DFT results

GFN1-xTB (tight binding) predicts that Pb4ZnSe5 (space group R-3m) has a volume per atom of 25.2 Å3/atom.
DFT (LDA) gives CdSiP2 (space group I-42d, tetragonal) ((001) in-plane biaxial strain of +1.5%, no out-of-plane cell relaxation) a CBM effective mass of 0.35 m₀.
DFT-HSE06 gives K2PbSnGeS4 (space group Cm, monoclinic) (constrained to the K2PbSnGeSe4 lattice) a theoretical bandgap energy of 1.49 eV.
r2SCAN+D3(BJ) gives C3H6N8 (space group P-1) (at 1 GPa) a volume per atom of 8.0 Å3/atom. Measurements on C3H6N8 (P-1) at ambient pressure find a volume of 8.57 Å³/atom (150 K, diffraction).
DFT-PBEsol predicts that ordered LaPtSi0.5Ge1.5 (space group Amm2, orthorhombic) (under uniaxial strain of +3% in the [001] direction, other dimensions fixed) (remark: doubtful) has an E(ε) − E(0) of 9.634 meV/atom.
HSE12s+SOC predicts that YAuGa (space group C2/m, monoclinic) has a volume per atom of 20.7 Å3/atom.
DFT-r2SCAN gives SrZnBiH (space group P3m1, trigonal) (remark: without LO-TO splitting) a highest optical phonon frequency at Γ of 1316 cm-1.
DFT-r2SCAN gives Zr4RhMn (space group I422, tetragonal) a volume per atom of 19.6 Å3/atom.
DFT-PBEsol gives wurtzite-stannite Cu2HgGeS4 (space group Pmn21) (+1.5% biaxial strain in the (010) plane) a theoretical bandgap energy of 0.00 eV. In the lab, unstrained Cu2HgGeS4 (high-temperature orthorhombic, Pmn21) shows a band gap of 1.6 eV.
MACE-MPA-0 (machine-learned potential) gives ZrCrNb2C4 (space group C2/m, monoclinic) a bulk modulus B_0 of 265 GPa.
PET-MAD-S 1.6 (machine-learned potential) gives CaMgPH (space group R-3m, rhombohedral) ((0001) biaxial strain, ε = +1%) a volume per atom of 18.8 Å3/atom.
DFT-r2SCAN gives Ba3Si2Ge2 (space group Immm, orthorhombic) a theoretical bandgap energy of 0.00 eV.
DFT-PBEsol gives Sn2Ge5Te7 (space group R-3m, rhombohedral) (+1% axial strain in the [0001] direction) a theoretical bandgap energy of 0.00 eV.
PBE0 gives GaAlBSb3 (space group Cc) (P1 order with 71% unlike pairs) (remark: doubtful: it includes the strain energy of another functional's geometry) an energy relative to the Cm ordering of -20.81 meV/atom.
r2SCAN+D3(BJ) gives CsO3I (space group R3m) a theoretical bandgap energy of 3.42 eV. Experiment gives it a band gap of 4.2 eV (powder).
DFT-HSE06 gives La2PdNiBi2 (space group P-6m2) a volume per atom of 25.7 Å3/atom.
DFT-r2SCAN predicts that LaSn2TaO6 (space group R-3, rhombohedral) has a volume per atom of 15.4 Å3/atom.
DFT-r2SCAN gives V2Nb2O7 (space group C2/m, monoclinic) (remark: doubtful: the gap is so narrow that the bands may be crossed or inverted) a theoretical bandgap energy of 0.05 eV.
PET-OMat-S (machine-learned potential) gives T′-La2CuO4 (space group I4/mmm, tetragonal) a volume per atom of 14.6 Å3/atom. As measured, La2CuO4 (Cmce) has a volume of 13.58 Å³/atom (diffraction).
DFT-PBEsol predicts that TlSrF3 (space group Pm-3m, cubic) (constrained to the TlYbF3 lattice) has a median of the optical transition energies of 7.835 eV.
HSE06+D3 gives dry ice (CO2) (-1.5% axial strain in the [110] direction) (remark: doubtful) a reciprocal of the direction-averaged inverse hole effective mass of 4.951 m₀.
DFT-PBEsol gives ordered Ta0.5Nb0.5Au3Zn2 (space group P4/mmm, tetragonal) a volume per atom of 15.9 Å3/atom.
M11 predicts that LiAgHgSiTe4 (space group Pc, monoclinic) has a theoretical bandgap energy of 5.28 eV.
rVV10 gives MoNbSe2Te2 (space group P3m1, trigonal) a volume per atom of 24.5 Å3/atom.